DFT results

lithium metagermanate (space group Cmc21) / LAK / calculated bandgap energy: 4.7 eV; vs experimental value: optical gap = 6.0 eV
Cd2ZnCl6 (space group C2/m), two-dimensional crystal, 2 layers / PBEsol+D3(BJ) / calculated bandgap energy: 3.7 eV
YLaSi2O7 (space group C2) / PBE0 / calculated bandgap energy: 7.4 eV
Hf2TiNbO8 (space group I-4m2) / DFT-PBE / calculated bandgap energy: 0.0 eV
ordered ScTa0.5Nb0.5O4 (space group P2) / RPBE / calculated bandgap energy: 3.5 eV
thortveitite-type magnesium diarsenate(110) slab, 10.2 Å film / HSE06@PBE (remark: doubtful: the cells may differ in a second way, such as a distortion that only some of them made, so their differences needn't come from the stated change) / calculated bandgap energy: 5.5 eV
thortveitite-type indium digermanate(110) slab, 16.0 Å film / HSE06@PBE / calculated bandgap energy: 3.2 eV; vs experimental value: bulk In2Ge2O7 (C2/m): band gap = 4.43 eV
ordered Mg0.25Zn0.75O (space group Cm) / HSE06@PBE / calculated bandgap energy: 3.1 eV; vs experimental value: Mg0.25Zn0.75O (alloy, P63mc): band gap = 3.83 eV (film, optical absorption)
α-SnO (space group P4/nmm), sheet, 3 layers / r²SCAN+D3(BJ) / calculated bandgap energy: 0.6 eV; vs experimental value: SnO (P4/nmm): optical gap = 4.2 eV (nanostructure, 1 layer, electron energy-loss onset)
rutile-type manganous fluoride(001) slab, 6.6 Å film / WC (remark: not the ground state) / calculated bandgap energy: 1.5 eV; vs experimental value: bulk MnF2 (rutile, P42/mnm): band gap = 9.0 eV
InBAsP (space group I212121) / revPBE (remark: doubtful: the gap is so narrow that the bands may be crossed or inverted) / calculated bandgap energy: 0.1 eV
GeBi2Te4 (space group R-3m), sheet, 1 layer / hybrid DFT (HSE06) / calculated bandgap energy: 1.4 eV; vs experimental value: bulk GeBi2Te4 (R-3m): band gap = 0.2 eV